{"compound": "monoclinic Ca2TiMoO6", "space_group": "P2_1/c", "method": "r²SCAN+U", "maximum spin moment within an atomic sphere [μB]": 1.06, "energy difference E_non-AM − EAM between the most stable non-altermagnetic and altermagnetic orders [meV per magnetic atom]": -20}
{"compound": "tetragonal ScFe2RuC", "space_group": "P4/mmm", "method": "DFT-r2SCAN", "maximum spin moment within an atomic sphere [μB]": 2.00, "energy difference E_non-AM − EAM between the most stable non-altermagnetic and altermagnetic orders [meV per magnetic atom]": -163}
{"compound": "FeSc7Cl12", "space_group": "R-3", "method": "DFT-r2SCAN", "maximum spin moment within an atomic sphere [μB]": 0.35}
{"compound": "triclinic Cr6CN3", "space_group": "P1", "method": "DFT-r2SCAN", "maximum spin moment within an atomic sphere [μB]": 2.30}
{"compound": "tetragonal V4CrPt5", "space_group": "P4/mmm", "method": "DFT-r2SCAN", "maximum spin moment within an atomic sphere [μB]": 3.14}
{"compound": "Cs2RuP4O13", "space_group": "P-1", "method": "DFT-r2SCAN", "maximum spin moment within an atomic sphere [μB]": 1.12}
{"compound": "Nb2MnGa3", "space_group": "R-3m", "method": "DFT-r2SCAN", "maximum spin moment within an atomic sphere [μB]": 3.18}
{"compound": "orthorhombic Ca3AgO4", "space_group": "Cmmm", "method": "DFT-r2SCAN", "maximum spin moment within an atomic sphere [μB]": 0.37}
{"compound": "CaMn2Si4O12", "space_group": "P1", "method": "r²SCAN+U", "maximum spin moment within an atomic sphere [μB]": 3.37}
{"compound": "ScWCr", "space_group": "Imma", "method": "DFT-r2SCAN", "maximum spin moment within an atomic sphere [μB]": 2.51, "energy difference E_non-AM − EAM between the most stable non-altermagnetic and altermagnetic orders [meV per magnetic atom]": -27}
{"compound": "Sc4Co7Ge6", "space_group": "Im-3m", "method": "DFT-r2SCAN", "maximum spin moment within an atomic sphere [μB]": 0.88, "energy difference E_non-AM − EAM between the most stable non-altermagnetic and altermagnetic orders [meV per magnetic atom]": -38}
{"compound": "tetragonal Sr2YCu2NbO8", "space_group": "P4/mmm", "method": "DFT-r2SCAN", "maximum spin moment within an atomic sphere [μB]": 0.51}
{"compound": "monoclinic Ti2V2O7", "space_group": "C2/m", "method": "r²SCAN+U", "maximum spin moment within an atomic sphere [μB]": 1.53}
{"compound": "monoclinic MgZnMn4S8", "space_group": "C2/m", "method": "DFT-r2SCAN", "maximum spin moment within an atomic sphere [μB]": 4.25}
{"compound": "rhombohedral cesium nickel fluoride", "space_group": "R-3m", "expt.": "CsNiF3 (P63/mmc): ordered moment 2.26 μB (for Ni, neutron diffraction)", "method": "r²SCAN+U", "maximum spin moment within an atomic sphere [μB]": 1.75}
{"compound": "hexagonal Gd5Ge3C", "space_group": "P6_3/mcm", "method": "DFT-r2SCAN", "maximum spin moment within an atomic sphere [μB]": 7.21, "energy difference E_non-AM − EAM between the most stable non-altermagnetic and altermagnetic orders [meV per magnetic atom]": -24}
{"compound": "monoclinic FrUCl5", "space_group": "C2/m", "method": "r²SCAN+U", "maximum spin moment within an atomic sphere [μB]": 1.87}
{"compound": "tetragonal Hf2Co2Sn", "space_group": "P4/mbm", "method": "DFT-r2SCAN", "maximum spin moment within an atomic sphere [μB]": 1.38, "average spin splitting within 1 eV below the valence band maximum [eV]": 0.072, "average spin splitting in the lowest 1 eV of unoccupied states [eV]": 0.074, "highest degree of spin polarisation of an electric current [%]": 23, "energy difference E_non-AM − EAM between the most stable non-altermagnetic and altermagnetic orders [meV per magnetic atom]": 36}
{"compound": "monoclinic ZnCoP2O7", "space_group": "C2", "method": "r²SCAN+U", "maximum spin moment within an atomic sphere [μB]": 2.63}
{"compound": "tetragonal CuAs2O6", "space_group": "P4_2/mnm", "method": "r²SCAN+U", "maximum spin moment within an atomic sphere [μB]": 0.76, "energy difference E_non-AM − EAM between the most stable non-altermagnetic and altermagnetic orders [meV per magnetic atom]": -22}
{"compound": "monoclinic Li3Rh2US6", "space_group": "C2/m", "method": "DFT-r2SCAN", "maximum spin moment within an atomic sphere [μB]": 1.97}
{"compound": "NiCo4S8", "space_group": "F-43m", "method": "DFT-r2SCAN", "maximum spin moment within an atomic sphere [μB]": 0.52}
{"compound": "monoclinic BaFe2Nb2(PO4)6", "space_group": "P2_1/c", "method": "r²SCAN+U", "maximum spin moment within an atomic sphere [μB]": 4.07, "average spin splitting within 1 eV below the valence band maximum [eV]": 0.012, "average spin splitting in the lowest 1 eV of unoccupied states [eV]": 0.006, "energy difference E_non-AM − EAM between the most stable non-altermagnetic and altermagnetic orders [meV per magnetic atom]": 0.0}
{"compound": "tetragonal Zr4Mn4Si7", "space_group": "I4/mmm", "method": "DFT-r2SCAN", "maximum spin moment within an atomic sphere [μB]": 2.16, "energy difference E_non-AM − EAM between the most stable non-altermagnetic and altermagnetic orders [meV per magnetic atom]": -97}